Simulation summary

| Formula | Symmetry | Case | Method | Remark | Result | experimental value |
|---|---|---|---|---|---|---|
| BeZnTe2 | #156 | - | PBEsol on HSE06 bands + SOC | - | spherically averaged electron mobility μ_n (300 K) 102.8 cm²/Vs; basal-plane electron mobility at 300 K 106.2 cm²/Vs; electron mobility along the c axis at 300 K 96.00 cm²/Vs; 300 K hole mobility μ_p, avg. over crystal directions 294.2 cm²/Vs; μ_h,ab (300 K) 369.0 cm²/Vs; hole mobility along the c axis at 300 K 144.7 cm²/Vs | - |
| Na3Ag3Sb2 | #166 | - | r2SCAN+SOC | - | mean atomic volume 26 Å3/atom | - |
| monoclinic NiP2 | #15 | +3% equibiaxial strain in (010), other strain components zero | PET-OMat-S (machine-learned potential) | - | energy relative to the unstrained structure 21.17 meV atom⁻¹; mean in-plane stress (negative in compression) 7.081 GPa | - |
| LaLuNb2O8 | #82 | - | PBEsol | doubtful: two programs disagree under PBEsol | effective mass of electrons 3.68 m_0 | - |
| Li2ZnSiS4 | #31 | - | HSE06 | - | calculated min. direct gap 4.104 eV | - |
| CdSn2I6 | C2/m | +1% uniaxial strain along [100], other dimensions held | r2SCAN+rVV10 | - | energy relative to the unstrained structure 0.232 meV atom⁻¹; axial stress under uniaxial loading (tensile positive) 0.183 GPa | - |
| Fe2NiGa inverse Heusler alloy | - | - | optB88-vdW | - | mean density of states in a window of roughly ±0.2 eV centred on E_F 0.552 states/eV per atom; average band velocity magnitude at E_F 3.686 10⁵ m/s; spin polarization near the Fermi level -10.63 %; largest single-site spin moment (m_max) 2.579 Bohr magnetons | - |
| Ba2GeO4 | #139 | - | evGW0@r2SCAN | - | calculated min. direct gap 5.157 eV | - |
| PtNiSi | #156 | under uniaxial strain of +3.6% in the [1-100] direction | PBEsol | - | electron-phonon resistivity at 300 K 13 μΩ·cm | unstrained PtNiSi (P-62m): resistivity 273 μΩ cm (polycrystal, 300 K, four-probe) |
| VAl | P21/m | - | rev-vdW-DF2 | - | formation energy -0.2 eV per atom | - |
| Sn3S2Se4 | #156 | - | HSE06 | - | calculated min. direct gap 1.423 eV | - |
| Ba2Ag2SeTeF2 | #99 | - | PBEsol | - | Debye temperature from elastic wave velocities 216.2 K | - |
| beta-BeO | - | under biaxial strain of -1% in the (110) plane | GW (G₀W₀@r2SCAN) | - | calculated min. direct gap 10.50 eV | unstrained BeO (wurtzite, P63mc): band gap 10.6 eV |
| SO2 | #41 | pressure: 1 GPa | PBE0-1/3 | - | calculated min. direct gap 6.644 eV | - |
| CdHg2S2Se | Cmc21 | - | HSE06 | - | calculated min. direct gap 0.846 eV | - |
| Li2CdSnSe4 | #121 | - | vdW-DF-cx | - | lowest zone-center optical phonon frequency (negative if imaginary) 46.71 1/cm | - |